PBEsol gives Ni5SnSe2 (space group I4/mmm) a formation energy from the elements of -0.3 eV per atom.
r2SCAN's bands fitted to HSE06's (with spin-orbit coupling) gives SnMgCu2Te4 (space group I-42m, no. 121) a HSE06 band gap of the underlying bands, including spin–orbit coupling of 0.75 eV.
r²SCAN gives a (201) slab of Sc3As2 (space group Pnma, no. 62) an E_vac − E_F of 3.2 eV.
Measurements on VCu3S4 (P-43m) find a volume of 19.59 Å³/atom (diffraction). r²SCAN gives sulvanite VCu3S4 a volume per atom of 19 Å³/atom.
HSE06 gives ZnBeGe2Sb4 (space group I-42m, no. 121) (remark: without scattering by electrons; metallic, and in good metals electrons carry most of the heat; the lattice part leaves out scattering by electrons, so may be too high) a lattice contribution to the a-axis thermal conductivity at room temperature (HSE06 + BTE) of 27.81 W m⁻¹ K⁻¹, a lattice contribution to the thermal conductivity along b at room temperature (Boltzmann transport, HSE06 hybrid functional) of 27.81 W m⁻¹ K⁻¹, a phonon thermal conductivity along c at room temperature from Boltzmann transport calculations with the HSE06 hybrid functional of 24.49 W m⁻¹ K⁻¹, an isotropic average of κ_l at room temperature in the absence of isotopic disorder (HSE06 Boltzmann transport calculation) of 27.74 W m⁻¹ K⁻¹ and a BTE-calculated κ_latt in the direction of easiest heat flow at room temperature (DFT-HSE06) of 27.81 W m⁻¹ K⁻¹.
phonons at Γ and the response to a field (r2SCAN) gives Zn2CaP2 (space group P-3m1, no. 164) (temperature: 600, bands: hse06, carriers: holes, doping: 19) a static relative permittivity supplied to AMSET of 17.5 and an effective POP energy of 41 meV.
r²SCAN predicts that a (0001) slab of V2Sr3O8 (space group R-3m, no. 166) has a surface formation energy of 0.8 J m-2.
strained cells' stresses (r2SCAN+rVV10) predicts that TaSr3As3O (space group Pnma, no. 62) has an AMSET input longitudinal modulus of 81 GPa.
r2SCAN, on the structure from r2SCAN+rVV10, of the electrons alone, at long wavelengths predicts that In6Se3S2 (space group P21/m) has an index of refraction computed with r²SCAN of 3.225 and a birefringence Δn (r2SCAN) of 0.408.
DD-RSH-CAM with spin-orbit coupling gives KGe2N3 (space group Cmc21) a calculated band-gap energy of 3.9 eV.
rev-vdW-DF2 predicts that Sr4Te3 (space group R-3m, no. 166) has a magnetic moment per atom of 0.0 Bohr magnetons per atom.
r²SCAN predicts that VInO4 (space group Cmcm, no. 63) has a calculated direct gap E_g^dir of 3.60 eV.
r2SCAN+rVV10 predicts that the (122) surface of Y3Ni4Zn2 (space group Amm2) (no spin) has a surface formation energy of 1.6 J m-2.
r2SCAN+rVV10 predicts that a (201) slab of TlNaTe (space group P4/nmm, no. 129) has a surface formation energy of 0.3 J m-2.
r2SCAN with independent particles and HSE06's gap, where absorption reaches 1 per μm gives Ba3SiO5 (space group I4/mcm, no. 140) (gap: HSE06, wavelength: 589, thickness: 500) (remark: 0.51 eV above the gap) a photon energy at α = 1 × 10⁴ cm⁻¹ of 5.55 eV.
Boltzmann equation in r2SCAN gives WMo2O6 (space group P42/mnm) an off-diagonal share of the lattice thermal conductivity at room temperature from r2SCAN Boltzmann transport of 8.52 % and an average relative linewidth ⟨Γ/ω⟩ at room temperature from the r2SCAN phonon Boltzmann equation of 2.79 %.
HSE06 predicts that Nb3N2 (space group Immm, no. 71) (temperature: 100) (remark: without scattering by electrons; metallic, and in good metals electrons carry most of the heat; the lattice part leaves out scattering by electrons, so may be too high) has a BTE-calculated κ_latt in the direction of easiest heat flow at 100 K (DFT-HSE06) of 100.29 W m⁻¹ K⁻¹, an isotropic average of κ_l at 100 K in the absence of isotopic disorder (HSE06 Boltzmann transport calculation) of 90.70 W m⁻¹ K⁻¹, a lattice contribution to the a-axis thermal conductivity at 100 K (HSE06 + BTE) of 100.29 W m⁻¹ K⁻¹, a lattice contribution to the thermal conductivity along b at 100 K (Boltzmann transport, HSE06 hybrid functional) of 71.59 W m⁻¹ K⁻¹ and a phonon thermal conductivity along c at 100 K from Boltzmann transport calculations with the HSE06 hybrid functional of 99.41 W m⁻¹ K⁻¹.
r2SCAN+rVV10 gives NdSiS3 (space group P21/c, no. 14) (remark: 4f moments left out) a magnetic moment per atom of 0.0 Bohr magnetons per atom.
derived from Berry phases for the Born charges (r2SCAN+U) gives Mn2TiO4 (space group P4322) a largest principal component of the Born dynamical charge on titanium of 6.27 e.
r²SCAN gives Co3Be2B (space group Cmmm) a bulk modulus B_0 of 251 GPa.
r²SCAN gives a (10-10) slab of Sn6Mn6Hf (space group P6/mmm, no. 191) a surface formation energy of 1.0 J m-2.
Boltzmann equation in r2SCAN, with Zn's mass set to 9 predicts that ZnLiBO3 (space group Cc, no. 9) (temperature: 300, grain: 20, mass of: Zn, mass: 9.0) has a κ_l,avg (300 K, BTE, r2SCAN, mass of one element modified) of 6.60 W m⁻¹ K⁻¹, a largest eigenvalue of κ_lat (r2SCAN, phonon BTE, T = 300 K, one element's mass altered) of 8.49 W m⁻¹ K⁻¹, a minimum over directions of the lattice thermal conductivity κ_l at room temperature from r2SCAN Boltzmann transport with mass substitution on one element of 4.43 W m⁻¹ K⁻¹, a r2SCAN-BTE phonon thermal conductivity anisotropy factor (highest/lowest direction) at room temperature after changing the atomic mass of one element of 1.92, an isotopically pure average lattice thermal conductivity at room temperature (r2SCAN, BTE, one element's mass changed) of 6.68 W m⁻¹ K⁻¹ and a mean phonon Γ/ω at room temperature (r2SCAN BTE, atomic mass of one species altered) of 3.31 %.
r²SCAN predicts that Au5Sr7 (space group C2/m, no. 12) has a volume per atom of 35 Å³/atom.
r2SCAN+rVV10 predicts that Si8Te7Se (space group R3m, no. 160) has a rigidity modulus of 37 GPa and a tensile modulus of 85 GPa.